Computed values

Compound	Space group	System	Method	Remark	Result	experiment
Mo<sub>3</sub>NbS<sub>3</sub>Se<sub>5</sub>	#8	Br<sub>Se</sub> (site 3 of 5), substitution level 1/10	r²SCAN+D3(BJ)	-	lattice constant a 25.70 Å; lattice constant b 3.297 Å; lattice constant c 5.707 Å; mean distance from the doped site to its 3 nearest neighbours 2.588 Å; change in volume per atom -1.059 %	-
GaIn<sub>5</sub>AsPSb<sub>4</sub>	#8	-	N12	-	volume 30.8 Å³ per atom	-
Nb<sub>2</sub>Sn<sub>2</sub>PtS<sub>10</sub>	#8	two-dimensional crystal, 2L	rVV10	doubtful	ionization potential 6.21 eV	-
SnPd<sub>5</sub>	#65	neutral V<sub>Pd</sub> (site 3 of 3), supercell of 36 atoms	rev-vdW-DF2	-	density of states within about 0.4 eV of the Fermi level 0.746 states/eV per atom	-
VTe<sub>5</sub>	-	Br<sub>Te</sub> (6-fold site) in a sheet, substitution level 1/30	BEEF-vdW	-	density of states within about 0.4 eV of the Fermi level 0.403 states/eV per atom; spin polarisation near the Fermi level 45.17 %; net spin moment of the cell 6.372 μB; largest spin moment on one atom 1.356 μB	-
scheelite-type ZrGeO<sub>4</sub>	-	Pd<sub>Ge</sub>, substitution level 1/4	DFT-PBEsol	-	substitution energy 5.38 eV	-
ZrSe<sub>2</sub>I<sub>2</sub>	-	As<sub>Se</sub> (site 1 of 2) in a sheet, substitution level 1/12	hybrid DFT (HSE06)	-	ionization potential 5.82 eV	-
InMg<sub>5</sub>(10-10) surface	#155	film thickness 6.3 Å	hybrid DFT (HSE06)	-	work function 3.49 eV	-
NpSbSe	#129	-	HISS	-	largest spin moment on one atom 3.724 μB	-
ScTe<sub>4</sub>(100) surface	#124	film thickness 12.6 Å	PET-MAD-S 1.6 (machine-learned potential)	-	surface energy 0.17 J/m²	-
SnAs	#160	two-dimensional crystal, layer number N = 1	rVV10	-	formation energy 0.07 eV per atom	-
SnAsTe3	-	Pb substituting for As in a sheet, 1 in 7	DFT (r2SCAN)	doubtful: the cells may differ in a second way, such as a distortion that only some of them made, so their differences needn't come from the stated change	density of states within about 0.4 eV of the Fermi level 0.401 states/eV per atom	-
InZnCu<sub>14</sub>	#123	neutral H<sub>i</sub>, 32-atom supercell, elemental reference states	DFT (LDA)	doubtful: it includes the strain energy of another functional's geometry	formation energy -0.25 eV	-
In6P5As	Pmm2	Ru substituting for In (site 4 of 4), 1 in 12	hybrid DFT (HSE06)	doubtful: a hybrid seldom loses a moment, so this one has probably kept a false state from its start	calculated widest gap near the Fermi level 0.503 eV; calculated gap between filled and empty levels 0.000 eV; net spin moment of the cell 0.000 μB; largest spin moment on one atom 0.000 μB	-
Cu<sub>2</sub>RuSc<sub>8</sub>	#2	-	BEEF-vdW	-	density of states within about 0.4 eV of the Fermi level 0.881 states/eV per atom	-
Cd4Zn3Te7	R3m	Tl substituting for Cd (site 1 of 4), 1 in 12	DFT-PBEsol	-	calculated gap between filled and empty levels 0.000 eV	-
Ga<sub>2</sub>InBP<sub>4</sub>	#6	-	AM05	doubtful: it includes the strain energy of another functional's geometry	formation energy -0.19 eV per atom	-
Pb<sub>8</sub>S<sub>4</sub>Se<sub>3</sub>Te	#2	neutral V<sub>Pb</sub> (site 2 of 4), 32-atom supercell, elemental reference states	DFT (LDA)	doubtful: it includes the strain energy of another functional's geometry	formation energy 2.63 eV	-
In<sub>3</sub>TiZr<sub>4</sub>(100) surface	#139	film thickness 10.8 Å	LDA (VWN)	-	density of states within about 0.2 eV of the Fermi level 1.074 states/eV per atom	-
SnWNbS<sub>6</sub>	#8	-	r²SCAN+D3(BJ)	-	formation energy -0.76 eV per atom	-
Ru<sub>3</sub>NbTa<sub>2</sub>(110) surface	#123	film thickness 4.3 Å	DFT-PBEsol	-	work function 4.47 eV	-
Al<sub>5</sub>RhY	#123	neutral Al<sub>Y</sub>, supercell of 56 atoms	LDA (VWN)	-	density of states within about 0.4 eV of the Fermi level 0.300 states/eV per atom	-
SnSr<sub>2</sub>O<sub>2</sub>S<sub>2</sub>(010) surface	#12	film thickness 5.7 Å	MACE-MPA-0 (machine-learned potential)	-	surface energy 0.82 J/m²	-
Ge3Sn5	Fmm2	-	DFT (r2SCAN)	-	density of states within about 0.4 eV of the Fermi level 0.069 states/eV per atom	-
Y4AgZn	P4/mmm	-	optB86b-vdW	doubtful: it includes the strain energy of another functional's geometry	formation energy -0.21 eV per atom	-
Cs2Ga3	I4/mmm	-	PET-MAD-S 1.6 (machine-learned potential)	-	lowest optical phonon at the zone centre (negative if imaginary) 37.63 cm⁻¹	-
perovskite MnGdO<sub>3</sub>(100) surface	-	film thickness 11.1 Å	HSE12	not the ground state	ionization potential 5.59 eV	-
Ge<sub>5</sub>S<sub>2</sub>Se<sub>2</sub>Te(010) surface	#8	film thickness 3.9 Å	HISS+SOC	-	ionization potential 5.42 eV	-
Mn<sub>2</sub>WTa<sub>3</sub>	-	(101)-oriented slab, approximately 12 Å thick, {310} in cubic notation	hybrid DFT (HSE06)	doubtful: the result may owe much to the strain of another method's geometry	work function 4.16 eV	-
double perovskite TiZnLa<sub>2</sub>O<sub>6</sub>	-	Se<sub>O</sub> (site 3 of 3), substitution level 1/24	r²SCAN50	-	calculated widest gap near the Fermi level 7.196 eV; calculated gap between filled and empty levels 7.196 eV	undoped TiZnLa2O6 (P21/c): band gap = 3.9 eV (powder, diffuse reflectance)
D022 Pt<sub>3</sub>V	-	As<sub>Pt</sub> (site 2 of 2), substitution level 1/24	HSE12s	doubtful	net spin moment of the cell 14.36 μB	-
GaNi<sub>14</sub>Ta	#123	neutral V<sub>Ni</sub> (site 2 of 5), 32-atom supercell, elemental reference states	DFT-PBEsol	-	formation energy 1.34 eV	-